DFT results

Within HISS, ordered ZnS0.5Te0.5 [P3m1, no. 156] (+2.4% biaxial strain in the (11-20) plane) is found to have a calculated minimum direct energy gap of 1.255 eV, an E(ε) − E(0) of 10.12 meV per atom and an average of the two in-plane principal stresses (tension taken as positive) of 2.774 GPa.
GeBiF5 [C2/c, no. 15] was studied in PBEsol+D3(BJ), where its CBM effective mass equals 0.54 m_0.
Within PET-OMAD-S (machine-learned potential), zircon-type ScVO4 [I41/amd, no. 141] is found to have a cell volume per atom of 11.6 Å³ per atom. As measured, ScVO4 (I41/amd) has a volume of 11.72 Å³/atom (diffraction).
Within r²SCAN, ordered In0.5Ga0.5As [P4/nmm, no. 129] (remark: doubtful) is found to have a D(E) averaged from about 0.4 eV below to about 0.4 eV above EF of 0.341 states/eV per atom.